DFT results

According to r²SCAN+rVV10, Sr2TeI2 in P-3m1 (remark: without LO-TO splitting) has a highest zone-center phonon frequency of 154 cm⁻¹.
At the r2SCAN level, Hf2Pt2GaSb in I-42d (remark: without LO-TO splitting) shows a highest zone-center phonon frequency of 201 cm⁻¹.
At the r2SCAN level, Ta in P-421m (remark: without LO-TO splitting) shows a highest zone-center phonon frequency of 234 cm⁻¹.
At the r2SCAN level, Na2O7Si2Zn2 in Ama2 (remark: without LO-TO splitting) shows a highest zone-center phonon frequency of 1022 cm⁻¹.
At the r2SCAN level, InLa2 in P-6m2 (remark: has imaginary modes; without LO-TO splitting) shows a highest zone-center phonon frequency of 128 cm⁻¹.
According to r²SCAN+U, Ca2GaMoO6 in P21/c (remark: without LO-TO splitting) has a highest zone-center phonon frequency of 799 cm⁻¹.
At the r2SCAN level, O4TeZn in C2/c (remark: without LO-TO splitting) shows a highest zone-center phonon frequency of 817 cm⁻¹.
According to r2SCAN, Al2As4Ca3 in Pnnm (remark: without LO-TO splitting) has a highest zone-center phonon frequency of 365 cm⁻¹.
According to r2SCAN, FeB-type titanium monosilicide in Pnma (remark: without LO-TO splitting) has a highest zone-center phonon frequency of 464 cm⁻¹.
At the r²SCAN+rVV10 level, CrO3 in Ama2 (remark: without LO-TO splitting) shows a highest zone-center phonon frequency of 1068 cm⁻¹.
At the r2SCAN level, InAl3(BO3)4 in R32 (remark: without LO-TO splitting) shows a highest zone-center phonon frequency of 1354 cm⁻¹.
At the r²SCAN+rVV10 level, BaCl4Zn in Pnna (remark: without LO-TO splitting) shows a highest zone-center phonon frequency of 307 cm⁻¹.
According to r²SCAN+rVV10, příbramite (copper antimony diselenide) in Pnma (remark: without LO-TO splitting) has a highest zone-center phonon frequency of 225 cm⁻¹. Experiment gives CuSbSe2 (Pnma) a highest zone-centre phonon of 223.1 cm⁻¹ (film, far-infrared FTIR).
According to r2SCAN, BaAg2GeF8 in P2/m (remark: without LO-TO splitting) has a highest zone-center phonon frequency of 608 cm⁻¹.
At the r²SCAN+U level, melilite CoGe2O7Sr2 (remark: without LO-TO splitting) shows a highest zone-center phonon frequency of 852 cm⁻¹.
According to r2SCAN, AgAsO5Sn in C2/c (remark: without LO-TO splitting) has a highest zone-center phonon frequency of 876 cm⁻¹.
According to r2SCAN, Ag3F7Pd in Cm (remark: without LO-TO splitting) has a highest zone-center phonon frequency of 553 cm⁻¹.
According to r2SCAN, Ba3Cu2F2O4 in I4/mmm (remark: without LO-TO splitting) has a highest zone-center phonon frequency of 488 cm⁻¹.
According to r2SCAN, Zr2Ni21B6 in Fm-3m (remark: without LO-TO splitting) has a highest zone-center phonon frequency of 561 cm⁻¹.
At the r2SCAN level, CuInS3Zr in P2_1/m (remark: without LO-TO splitting) shows a highest zone-center phonon frequency of 325 cm⁻¹.
At the r2SCAN level, O12Pr3Sb5 in I-43m (remark: without LO-TO splitting) shows a highest zone-center phonon frequency of 685 cm⁻¹.
According to r2SCAN, rhombohedral scandium fluoride in R-3c (remark: without LO-TO splitting) has a highest zone-center phonon frequency of 637 cm⁻¹. When ScF3 (Pm-3m) is measured, the highest zone-centre phonon is 520 cm⁻¹ (powder, infrared absorption band).
At the r2SCAN level, CuS4SbSn in Imma (remark: without LO-TO splitting) shows a highest zone-center phonon frequency of 332 cm⁻¹.
At the r²SCAN+rVV10 level, CaGeSe2 in Pm (remark: without LO-TO splitting) shows a highest zone-center phonon frequency of 208 cm⁻¹.